Simulation summary

At the DFT (r2SCAN) level, Sn3InSc2 (I41/amd) shows a ΔH_f of -0.49 eV/atom.

According to DFT (r2SCAN), CdNa2TeS (P3m1) has a ΔH_f of -1.01 eV/atom.

According to DFT (r2SCAN), Zr4C3O (Cmmm) has a ΔH_f of -1.52 eV/atom.

Experiment gives PtAl2 (Fm-3m) a formation enthalpy of -252 kJ/mol (quoted from the de Boer and Pretorius compilations). According to DFT (r2SCAN), CaF2-type platinum dialuminide has a ΔH_f of -0.97 eV/atom.

According to hybrid DFT (HSE06), KCaBi (P4/nmm) has a ΔH_f of -0.81 eV/atom.

At the DFT (r2SCAN) level, Rh5Ge3 (Pbam) shows a ΔH_f of -0.47 eV/atom.

Experimentally, W18O49 (P2/m) has a formation enthalpy of -13800 kJ/mol (monoclinic). At the r²SCAN+U level, Magnéli phase tungsten violet oxide shows a ΔH_f of -2.17 eV/atom.

According to DFT (r2SCAN), Zn2Ag10Ca (C2/m) (no spin) has a ΔH_f of -0.10 eV/atom.

According to hybrid DFT (HSE06), SnBeAg2Te4 (I-42m) has a ΔH_f of -0.26 eV/atom.

At the r²SCAN+rVV10 level, Pb6Te5 (C2/m) shows a ΔH_f of -0.32 eV/atom.

According to DFT (r2SCAN), Al5O9B (Cmc21) has a ΔH_f of -3.20 eV/atom.

According to DFT (r2SCAN), Rh3SrSi2 (Imma) has a ΔH_f of -0.95 eV/atom.